DFT results

Compound, Space group, System, lab value, Theory, Remark, Result
Cd2Si3Se8, P-4, -, -, r²SCAN, -, bulk modulus 30 GPa
KAsTeO6, P-31c, -, -, r²SCAN, -, bulk modulus 66 GPa
Ba3SiO, R-3c, -, -, r2SCAN+rVV10, -, shear modulus 22 GPa; Young's modulus 56 GPa
K2Ca2(SO4)3, P212121, (100) surface, -, r²SCAN, -, surface energy 0.56 J/m²
Li3NbS4, I41/amd, -, -, r2SCAN+rVV10, -, magnetic moment 0.00 μB per atom
Ta7V12WS38, P3, -, -, r²SCAN, -, shear modulus 29 GPa; Young's modulus 70 GPa
LiMg2InTe4, I-42m, -, -, r2SCAN+rVV10, -, shear modulus 12 GPa; Young's modulus 33 GPa
disodium ditungstate, Cmc21, -, -, r²SCAN, -, shear modulus 48 GPa; Young's modulus 123 GPa
Ru2B, P63/mmc, (20-21) surface, -, r²SCAN, -, surface energy 2.90 J/m²
pyroxene CaNiGe2O6, -, (110) surface, -, r2SCAN+U, -, surface energy 0.93 J/m²
CdZnIn4Se4S4, P-4, -, -, r2SCAN+rVV10, -, magnetic moment 0.00 μB per atom
LaMnSi, Pnma, (100) surface, -, r²SCAN, -, surface energy 1.28 J/m²
NaCu2SbS4, I-4, (114) surface, -, r2SCAN+rVV10, may be polar, surface energy 0.48 J/m²
MgVOsIr, Pmma, (001) surface, -, r²SCAN, -, surface energy 1.76 J/m²
Rb4La4Ta6ReSbO28, P1, (001) surface, -, r²SCAN, -, surface energy 0.26 J/m²
Hf3Cd4B4, P-3m1, (0001) surface, -, r²SCAN, -, work function 4.30 eV
lanthanum orthoniobate, I41/amd, -, "LaNbO4 (monoclinic fergusonite, C2/c): band gap = 4.35 eV (powder, UV-vis diffuse reflectance)", r²SCAN, -, calculated band gap 4.70 eV
Rb4Sn2Te7, C2, -, -, HSE, -, calculated least direct gap 1.79 eV
Sr4AuAsS2, I4/mmm, -, -, r²SCAN, -, calculated band gap 1.42 eV
CaFe2Si2, I4/mmm, elements: metals, -, r²SCAN, -, energy of the cheapest swap of two unlike atoms 1.95 eV
MgPt5Si, P4/mmm, -, -, r²SCAN, -, shear modulus 70 GPa; Young's modulus 190 GPa
BaCd2BeO4, I-42m, -, -, HSE, -, calculated band gap 2.52 eV
NaGaSe2, I4/mcm, -, -, r²SCAN, -, density 4.50 g/cm³; energy above competing phases 20 meV/atom; cohesive energy 3.24 eV/atom
calcium metavanadate, Pbcn, -, -, r²SCAN, -, density 3.89 g/cm³; energy above competing phases 10 meV/atom; cohesive energy 5.97 eV/atom